Calculated properties

a learned potential, on a structure that the potential relaxed and DFT didn't gives CaNi4Sb2 (I4/mcm) a mean atomic volume of the structure optimised with a machine-learned potential and not with DFT of 16.17 Å3/atom, a MLIP formation energy (MLIP-relaxed structure, no DFT relaxation) of -0.450 eV/atom and a ML-potential decomposition energy (negative if stable, structure relaxed by the potential and not by DFT) of 8 meV per atom. a learned potential, on a structure that the potential relaxed and DFT didn't gives Al1 Lu1 Zr1 (I4/mmm, No. 139) a mean atomic volume of the structure optimised with a machine-learned potential and not with DFT of 23.48 Å3/atom, a MLIP formation energy (MLIP-relaxed structure, no DFT relaxation) of -0.268 eV/atom and a ML-potential decomposition energy (negative if stable, structure relaxed by the potential and not by DFT) of 92 meV per atom. a learned potential, on a structure that the potential relaxed and DFT didn't gives Bi1 Ga3 Ge11 Hf8 Te1 (Amm2, No. 38) a mean atomic volume of the structure optimised with a machine-learned potential and not with DFT of 18.49 Å3/atom, a MLIP formation energy (MLIP-relaxed structure, no DFT relaxation) of -0.555 eV/atom and a ML-potential decomposition energy (negative if stable, structure relaxed by the potential and not by DFT) of 25 meV per atom. a learned potential, on a structure that the potential relaxed and DFT didn't predicts that Ba5Ru8O26 (C2/m) has a mean atomic volume of the structure optimised with a machine-learned potential and not with DFT of 16.29 Å3/atom, a MLIP formation energy (MLIP-relaxed structure, no DFT relaxation) of -1.515 eV/atom and a ML-potential decomposition energy (negative if stable, structure relaxed by the potential and not by DFT) of 70 meV per atom. a learned potential, on a structure that the potential relaxed and DFT didn't gives Pr1 Re1 Si1 (P4/nmm, No. 129) a mean atomic volume of the structure optimised with a machine-learned potential and not with DFT of 20.19 Å3/atom, a MLIP formation energy (MLIP-relaxed structure, no DFT relaxation) of -0.403 eV/atom and a ML-potential decomposition energy (negative if stable, structure relaxed by the potential and not by DFT) of 118 meV per atom. a learned potential, on a structure that the potential relaxed and DFT didn't gives Al1 Au2 Te4 Zn1 (I-42m, No. 121) a mean atomic volume of the structure optimised with a machine-learned potential and not with DFT of 28.69 Å3/atom, a MLIP formation energy (MLIP-relaxed structure, no DFT relaxation) of -0.243 eV/atom and a ML-potential decomposition energy (negative if stable, structure relaxed by the potential and not by DFT) of 106 meV per atom. a learned potential, on a structure that the potential relaxed and DFT didn't gives Ir2ZnB2 (I4/mmm) a mean atomic volume of the structure optimised with a machine-learned potential and not with DFT of 10.93 Å3/atom, a MLIP formation energy (MLIP-relaxed structure, no DFT relaxation) of -0.226 eV/atom and a ML-potential decomposition energy (negative if stable, structure relaxed by the potential and not by DFT) of 86 meV per atom. Measurements on it find a volume of 11.08 Å³/atom (diffraction). a learned potential, on a structure that the potential relaxed and DFT didn't predicts that Cu1 Lu1 N4 Zr2 (P-3m1, No. 164) has a mean atomic volume of the structure optimised with a machine-learned potential and not with DFT of 13.15 Å3/atom, a MLIP formation energy (MLIP-relaxed structure, no DFT relaxation) of -1.480 eV/atom and a ML-potential decomposition energy (negative if stable, structure relaxed by the potential and not by DFT) of 39 meV per atom. a learned potential, on a structure that the potential relaxed and DFT didn't gives lutetium hafnate (Cm, No. 8) a mean atomic volume of the structure optimised with a machine-learned potential and not with DFT of 12.25 Å3/atom, a MLIP formation energy (MLIP-relaxed structure, no DFT relaxation) of -3.937 eV/atom and a ML-potential decomposition energy (negative if stable, structure relaxed by the potential and not by DFT) of 38 meV per atom. a learned potential, on a structure that the potential relaxed and DFT didn't predicts that As2 Cs1 Ga2 Si4 Zr8 (Cmmm, No. 65) has a mean atomic volume of the structure optimised with a machine-learned potential and not with DFT of 20.01 Å3/atom, a MLIP formation energy (MLIP-relaxed structure, no DFT relaxation) of -0.914 eV/atom and a ML-potential decomposition energy (negative if stable, structure relaxed by the potential and not by DFT) of 20 meV per atom. a learned potential, on a structure that the potential relaxed and DFT didn't gives Ca3Lu4O9 (C2/m) a mean atomic volume of the structure optimised with a machine-learned potential and not with DFT of 13.37 Å3/atom, a MLIP formation energy (MLIP-relaxed structure, no DFT relaxation) of -3.704 eV/atom and a ML-potential decomposition energy (negative if stable, structure relaxed by the potential and not by DFT) of 36 meV per atom. a learned potential, on a structure that the potential relaxed and DFT didn't predicts that BaZr5P6 (P-3m1) has a mean atomic volume of the structure optimised with a machine-learned potential and not with DFT of 20.12 Å3/atom, a MLIP formation energy (MLIP-relaxed structure, no DFT relaxation) of -1.404 eV/atom and a ML-potential decomposition energy (negative if stable, structure relaxed by the potential and not by DFT) of 68 meV per atom.